Crystal	Symmetry	System	Method	Remark	Result	experimental value
hexagonal BaCo₄O₇	P6₃/m	-	SevenNet-0 (machine-learned potential)	not the ground state	volume 13 Å³ per atom	-
Li3CuCl4	R3m	-	DFT (PBEsol)	-	calculated smallest direct gap 1.802 eV	-
LaAg6Si2	P4/mmm	-	DFT (PBEsol)	-	bulk modulus 110 GPa	-
rhombohedral GaSiSbN₄	R3	-	DFT-LDA	-	mean electron effective mass 0.39 electron masses	-
rhombohedral S	R3̄	-	evGW0@r²SCAN	-	calculated band gap 4.4 eV	S (native sulfur, Fddd): band gap = 2.6 eV (approximate)
tetragonal SmSnO	P4/nmm	at the lattice parameters of LuSnO	DFT (PBEsol)	-	calculated band gap 0.0 eV	-
GeSe	P63/mmc	-2.4% biaxial strain in the (10-10) plane	optB88-vdW	-	density of states within about 0.2 eV of the Fermi level 0.172 states/eV per atom; mean Fermi velocity 4.051 10⁵ m/s	-
monoclinic Cr₅Al	C2/m	-	DFT (r2SCAN)	-	bulk modulus 237 GPa	-
monoclinic SrN₆	P2₁/m	uniaxially strained by +0.5% along [100]	DFT (r2SCAN)	-	onset of strong absorption (10 per μm) 4.761 eV; reflectance at 589 nm 11.67 %; refractive index at 589 nm 2.038; extinction coefficient at 589 nm 0.000; refractive index at 193 nm 1.065; extinction coefficient at 193 nm 2.538	-
rock-salt KCl	-	-	WC	-	calculated band gap 5.1 eV	band gap = 8.7 eV
TaNb6WC4	P3m1	-	hybrid DFT (HSE06)	-	volume 14 Å³ per atom	-
cubic Cr₄NiGaS₈	F4̄3m	-	DFT (r2SCAN)	doubtful: the run may have ended in a false, metastable or unconverged electronic or spin state	formation energy -1.0 eV per atom	-